At the SevenNet-l3i5 (machine-learned potential) level, MgZn₅O₆ [Cm] (ε_biax = +0.8% in the (001) plane) shows a mean atomic volume of 12.5 Å3/atom.
At the DFT (PBE) level, ZrWN₂ [P6̄m2] (under 7.5 GPa pressure) shows a mean atomic volume of 10.9 Å3/atom.
At the r2SCAN meta-GGA level, Hf3Ti2Ga3 [P63/mcm] (+2.4% biaxial strain in the (0001) plane) shows a mean atomic volume of 18.7 Å3/atom.
At the DFT-LDA level, PtTl₄ [Im3̄m] (under 1 GPa pressure) shows a mean atomic volume of 26.2 Å3/atom.
At the DFT (PBEsol) level, CoNiCuAl [P4mm] shows a mean atomic volume of 11.4 Å3/atom.
At the vdW-DF-C09 level, AuAg₇InSn [Pm] shows a mean atomic volume of 18.2 Å3/atom.
According to MACE-MPA-0 (machine-learned potential), PtPdNi₂ [R3m] has a mean atomic volume of 13.5 Å3/atom.
According to r2SCAN meta-GGA, stannite Cu2CdSnSe4 [I-42m] has a mean atomic volume of 24.6 Å3/atom. Experiment gives Cu2CdSnSe4 (I-42m) a volume of 24.26 Å³/atom (diffraction).
According to MACE-MPA-0+D3(BJ) (machine-learned potential), K8SeS3 [Pm-3m] has a mean atomic volume of 33.7 Å3/atom.
At the DFT (PBE) level, Ca₃Mg₃FeP₄ [P6₃mc] shows a mean atomic volume of 20.5 Å3/atom.
According to SevenNet-l3i5 (machine-learned potential), Pb₃ZrTi₂O₉ [Pm] has a mean atomic volume of 14.5 Å3/atom.
According to SevenNet-l3i5 (machine-learned potential), ordered Zr₀.₂₅Ti₀.₇₅Si₂ [Cm] has a mean atomic volume of 15.0 Å3/atom.
At the PBE+D3(BJ) level, Nb2Se3Te [P3m1] shows a mean atomic volume of 21.7 Å3/atom.
According to PBE+D3(BJ), Ga3AlN2P2 [P3m1] has a mean atomic volume of 15.4 Å3/atom.
According to PET-OMAD-S (machine-learned potential), ordered Hf₀.₇₅Zr₀.₂₅O₂ [Amm2] has a mean atomic volume of 10.9 Å3/atom.
At the DFT (PBEsol) level, wüstite (FeO) (initially in the B1 phase) shows a mean atomic volume of 9.6 Å3/atom. In the lab, it shows a volume of 10.12 Å³/atom (298 K, diffraction).
At the rigid-ion Morse (force field) level, Sr₂ZrTiO₆ [I4/m] (under 3 GPa pressure) shows a mean atomic volume of 12.9 Å3/atom.
At the DFT (PBEsol) level, Sc₂Ga₂AlN₅ [R3m] shows a mean atomic volume of 9.9 Å3/atom.
According to DFT (PBE), anatase HfO₂ has a mean atomic volume of 14.2 Å3/atom. In experiments on HfO2 (P21/c), the volume is 11.53 Å³/atom (diffraction).
According to DFT (PBE), Rb₂CdHfTe₄ [P6̄m2] has a mean atomic volume of 43.0 Å3/atom.
At the SevenNet-l3i5 (machine-learned potential) level, K₂AgSbBr₆ [Fm3̄m] (under 3 GPa pressure) shows a mean atomic volume of 32.2 Å3/atom.
According to PET-OMAD-S (machine-learned potential), TiIrCo₂Si₄ [Pm] (under 4 GPa pressure) has a mean atomic volume of 12.0 Å3/atom.
According to DFT (PBE), PbSnHf2O6 [P4/mmm] has a mean atomic volume of 14.3 Å3/atom.
According to r2SCAN meta-GGA, Ba₁₀InAl₁₀Bi [Pmm2] (ε_biax = +2.4% in the (001) plane) has a mean atomic volume of 34.1 Å3/atom.